Within GGA-PBE, Ti$_{4}$C$_{3}$N (R$\bar{3}$m, No. 166) (-3% biaxial (0001) strain at constant perpendicular cell length) is found to have a DOS near E$_{F}$ (about ±0.2 eV) of 0.224 states/eV per atom, a strain energy of 39.06 meV atom⁻¹ and an avg. in-plane stress (+ = tension) of -21.90 GPa.
Within optB88-vdW, Mn$_{2}$Ni$_{4}$MgSi (manganese nickel magnesium silicide) (R$\bar{3}$m, No. 166) is found to have a total magnetic moment per atom of 0.98 Bohr magnetons per atom.
Within GGA-PBE, Na3As-type Rb$_{3}$As (+2% biaxial (0001) strain at constant perpendicular cell length) is found to have a strain energy of 2.856 meV atom⁻¹ and an avg. in-plane stress (+ = tension) of 0.482 GPa.
TiNbN$_{2}$ (titanium niobium nitride) (C2/m, No. 12) was studied in vdW-DF-cx, where its DOS near E$_{F}$ (about ±0.2 eV) equals 0.415 states/eV per atom.
Within GW (G0W0 from PBEsol), CaSrPI (Pmm2, No. 25) (at 4.5 gigapascals) is found to have a calculated direct band gap of 2.101 eV.
Within DFT-LDA, Li2NaBi (Fm-3m) is found to have a ΔE$_{f}$ of -0.57 eV per atom.
MgPbZn$_{3}$S$_{5}$ (magnesium lead zinc sulfide) (R3m, No. 160) was studied in rSCAN (remark: doubtful), where its hole effective mass m$_{h}$* harmonically averaged over directions equals 0.574 m_0.
Measurements on C (diamond, Fd-3m) find a band gap of 5.47 eV. 4H diamond (C) (P63/mmc) was studied in vdW-DF-C09, where its calculated band-gap energy equals 4.57 eV.
In experiments on MnTiO3 (R-3), the formation enthalpy is -1358.5 kJ/mol (298 K). MnTiO$_{3}$ (manganese titanium oxide) (R3c, No. 161) was studied in GGA-PBEsol (remark: not the ground state), where its ΔE$_{f}$ equals -2.44 eV per atom.
Measurements on Fe0.25Pt0.75 (alloy, Fm-3m) find a saturation moment per atom of 0.94 μB (4.2 K, magnetization). Within rev-vdW-DF2, L12 FePt$_{3}$ is found to have a total magnetic moment per atom of 1.07 Bohr magnetons per atom.
TeMoO$_{6}$ (P4/mmm, No. 123) was studied in PET-OMat-S (machine-learned potential), where its lowest zone-center optical phonon frequency (negative if imaginary) equals -321.6 cm-1.
Within GFN1-xTB (tight binding), ZrTiS4 (P-4m2) (at 6 GPa) is found to have an atomic volume of 17.4 Å³/atom.
SnSi$_{3}$C$_{2}$Ge$_{2}$ (P3m1, No. 156) ((0001) in-plane biaxial strain of -1%) was studied in GFN1-xTB (tight binding), where its atomic volume equals 17.3 Å³/atom.
Within GGA-PBEsol, Ta$_{2}$W$_{2}$Mo intermetallic (Fmm2, No. 42) (-0.8% uniaxial deformation along [001]) is found to have a distance from Ta to its farthest first-shell neighbor of 3.287 angstrom and a mean transverse strain ε$_{trans}$ of 0.264 %.
ordered Sn$_{0.5}$Si$_{0.5}$O$_{2}$ (I$\bar{4}$m2, No. 119) was studied in SevenNet-0 (machine-learned potential), where its ΔE$_{f}$ equals -1.94 eV per atom.
Zr$_{5}$Al$_{2}$C$_{3}$ (zirconium aluminum carbide) (R$\bar{3}$m, No. 166) was studied in GGA-PBEsol, where its lattice parameter a equals 3.301 angstrom, its lattice parameter c equals 51.43 angstrom, its density equals 5.605 g/cm3, its mean distance to the closest neighbouring atom equals 2.423 angstrom, its shortest bond length from C to its first coordination sphere equals 2.240 angstrom and its distance from C to its farthest first-shell neighbor equals 2.366 angstrom.